| formula | space group | system | method | remark | magnetic moment [μB/atom] | experimental value |
|---|---|---|---|---|---|---|
| L10 NiFe | P4/mmm | - | PBE | - | 1.58 | NiFe (alloy, Fm-3m): saturation moment per atom 1.64 μB (magnetic induction) |
| ferrous chloride (FeCl2) | R-3m | sheet, number of layers: 1 | LDA | - | 1.33 | - |
| Fe3Co2Ni | P4/mmm | - | PBEsol | - | 2.06 | - |
| Fe2Co5 | - | (100) film, about 8 Å thick ({310} on the underlying cubic axes), with Mn for the outermost Fe | RPBE | - | 2.19 | - |
| CdMnS2 | Pmn21 | (100) surface, 6.1 Å film | PBE | - | 1.25 | - |
| L21 MnNi2Sb | - | - | RPBE | - | 1.06 | saturation moment per atom 0.8175 μB (low-temperature magnetization) |
| FeNiO2 | P4/mmm | - | revPBE | - | 0.98 | - |
| Co3Pd2 | I4/mmm | (110) surface, 7.4 Å film | PBEsol | - | 1.24 | - |
| CoCu | P-6m2 | (11-20) facet, 6.1 Å thick film | PBE | - | 0.84 | - |
| CdMnTe2 | P3m1 | (11-20) facet, 6.8 Å thick film | PBEsol | not the ground state | 1.25 | - |
| cobalt (Co) | - | (110) film, approx. thickness 9 Å, Pd instead of the outermost Co | PBEsol | - | 1.33 | - |
| Mn2AuAl | Pmmm | (110) surface, 6.7 Å film | PBE | - | 1.74 | - |
| FeW3 | Fm-3m | - | PBEsol | - | 0.46 | - |
| MnFeCo2 | P4mm | (110) facet, 3.4 Å thick film | PBEsol | - | 2.43 | - |
| face-centered cubic nickel | - | (111) facet, 6.0 Å thick film | PW91 | - | 0.65 | - |
| KNa2CoF6 | Fm-3m | - | PBE+U | - | 0.40 | - |
| PtNi3 | C2/c | - | PBE | - | 0.61 | Ni0.75Pt0.25 (alloy): saturation moment per atom 0.44 μB |
| MoFe2B4 | - | (001) film, approx. thickness 12 Å, Os instead of the outermost Fe | PBEsol | - | 0.08 | - |
| BaCr2As2 | I4/mmm | (101) facet, 7.6 Å thick film | r2SCAN | not the ground state | 0.73 | - |
| Mn2RuGe | F-43m | - | rev-vdW-DF2 | doubtful | 0.51 | - |
| CoPd | Fd-3m | - | PW91 | - | 1.07 | CoPd (Fm-3m): saturation moment per atom 1.16 μB (extrapolated to 0 K and infinite field, magnetic induction) |
| NiAs-type CrSb | P63/mmc | - | PBE | - | 1.42 | - |
| Ti2WVO8 | Cm | - | r2SCAN | - | 0.20 | - |
| MnFe2Si | Fm-3m | - | LDA | - | 0.75 | saturation moment per atom 0.55 μB (polycrystal, 3 K, vibrating sample magnetometry) |